Simulation summary

We ran DFT-HSE06 on orthorhombic LiSi2N3 [Cmc21] and found that its theoretical Eg^dir is 6.97 eV. When orthorhombic NbCu2KS4 [Ama2] (carriers: both) is calculated with HSE06 with spin-orbit coupling where it matters, at 300 K, the conduction-band DOS effective mass from HSE06 is 4.75 m_e and the HSE06 hole DOS mass is 1.71 m_e. When tetragonal VHfH4 [P4/mmm] is calculated with DFT-r2SCAN, the density is 8.45 g/cm^3, the decomposition energy ΔEd (compound minus competing phases) is 3 meV per atom, the cohesive energy per atom is 3.80 eV per atom and the Fermi-level density of states is 0.19 per eV per atom. When perovskite VYO3 [Pnma] is calculated with DFT-r2SCAN, the formation energy from the elements is -3.30 eV per atom. We ran DFT-r2SCAN on monoclinic sodium silicide [C2/c] and found that its theoretical energy gap is 1.50 eV. When triclinic Ti2O(PO4)2·2H2O [P-1] is calculated with DFT-r2SCAN, the atomic volume is 11.1 Å3/atom. Experimentally, it has a volume of 10.96 Å³/atom (diffraction). We ran G0W0@r²SCAN on Cd3TeS2 [Fdd2] and found that its smallest direct quasiparticle gap from G0W0 on top of r2SCAN is 1.86 eV and its lowest direct bandgap relative to the fundamental bandgap (one-shot GW from r2SCAN) is 0.00 eV. When Mn3N [P6322] is calculated with PBEsol+DMFT at 600 K with a fixed double counting, paramagnetic, the PM-state E_gap (DMFT) is 0.0 eV, the maximum instantaneous local moment along a single axis (DMFT) is 3.50 μB and the largest persistent on-site moment along one axis in the paramagnetic DMFT solution is 3.20 μB. When Ruddlesden-Popper strontium orthotitanate [I4/mmm] is calculated with AFQMC on cohesion (against r²SCAN+rVV10), the change in cohesive energy on going from DFT to auxiliary-field QMC is -0.31 eV per atom. When TaFeAs [Pnma] is calculated with r²SCAN+DMFT at 600 K with a fixed double counting, the magnetic-ion character at the poorer band edge in DMFT, set to 0 if gapless or if a wide band determines the gap is 0.00 %. When cubic Co21Ta2B6 [Fm-3m] is calculated with DFT-r2SCAN, the formation energy from the elements is -0.20 eV per atom. We ran DFT-r2SCAN on tetragonal Al4Co5Ge [P4/mmm] and found that its atomic volume is 11.5 Å3/atom. We ran r²SCAN+U on orthorhombic VMn2SbO6 [Pnma] and found that its formation energy from the elements is -2.06 eV per atom. When rhombohedral GaCdSbS [R3m] is calculated with AFQMC on cohesion (with the RPA's size correction), the AFQMC atomization energy per atom is 2.983 eV per atom and the correlation fraction of the cohesive energy (E_coh^corr/E_coh) is 47 %. We ran DFT-r2SCAN on monoclinic C4H4N8 [P21/c] and found that its total magnetic moment per atom is 0.00 μB per atom. When Mn3V2Si3O12 [Ia-3d] is calculated with r²SCAN+U, the atomic volume is 10.4 Å3/atom. In experiments on Mn3V2Si3O12 (Ia-3d), the volume is 10.35 Å³/atom (diffraction). We ran DFT-r2SCAN on Fe4Ni5 [I4/mmm] and found that its largest atomic magnetic moment is 2.96 μB, its magnetization is 1.73 T, its magnitude of the spin polarisation P at the Fermi energy is 56 % and its lowest energy among non-FM spin configurations, referenced to FM is 17 meV per magnetic atom. We ran PBEsol+DMFT at 600 K with a fixed double counting, paramagnetic on L21 AlTiFe2 and found that its PM-state E_gap (DMFT) is 0.0 eV, its DMFT mass renormalization is 1.54, its electronic specific heat coefficient γ per formula unit from dynamical mean-field theory is 20.9 mJ/(mol K²), its maximum instantaneous local moment along a single axis (DMFT) is 1.75 μB and its largest persistent on-site moment along one axis in the paramagnetic DMFT solution is 0.46 μB. We ran r²SCAN+U on monoclinic MgNi4O9 [P2/c] and found that its total magnetic moment per atom is 0.57 μB per atom. When triclinic Fe2Li2Si3O10 [P1] is calculated with the RPA on the spins' coupling (on r²SCAN+U's orbitals), the energy of antiparallel relative to parallel spins in the random phase approximation is -13 meV per magnetic atom. When AgHg2InSe4 [I-42m] (start: HSE06) is calculated with G0W0@HSE06 with spin-orbit coupling, the G0W0 class margin is 0.37 eV and the E_inv (G0W0, negative for inverted bands) is 0.37 eV. We ran a fit to the RPA's screening (on r²SCAN's bands) on orthorhombic Ca2PN3 [Cmce] and found that its screening wavenumber is 1.42 Å⁻¹. When Heusler GaVFe2 is calculated with DFT-r2SCAN, the bulk elastic modulus is 159 GPa. We ran DFT (HSE06) on rhombohedral NiAsO3 [R3] (start: HSE06) and found that its bandgap of the HSE06 calculation used as input to G0W0 is 3.31 eV. We ran r²SCAN+rVV10 on Ge5Se4S [R3m] and found that its formation energy from the elements is -0.19 eV per atom. We ran DFT-HSE06 on AgCuGa2Se4 [I-42m] and found that its theoretical energy gap is 0.83 eV. We ran DFT-r2SCAN on tetragonal holmium oxytelluride [I4/mmm] (remark: 4f moments left out) and found that its total magnetic moment per atom is 0.00 μB per atom. When orthorhombic silicon diselenide [Ibam] is calculated with diffusion Monte Carlo on cohesion (with LDA's fixed nodes, against r²SCAN), the diffusion Monte Carlo correction to the cohesive energy is 0.02 eV per atom. We ran DFT-HSE06 on triclinic TiMg3BaN4 [P-1] and found that its theoretical energy gap is 2.67 eV. We ran DFT-r2SCAN on Fe13Pt3 [Amm2] and found that its theoretical energy gap is 0.00 eV. We ran DFT-r2SCAN on orthorhombic Nb5B6 [Cmmm] and found that its theoretical energy gap is 0.00 eV. We ran r²SCAN+U on Fe2TiO5 [Cmcm] and found that its density is 4.34 g/cm^3 and its decomposition energy ΔEd (compound minus competing phases) is 28 meV per atom. Experiment gives Fe2TiO5 (Cmcm) a density of 4.36 g/cm³ (pseudobrookite).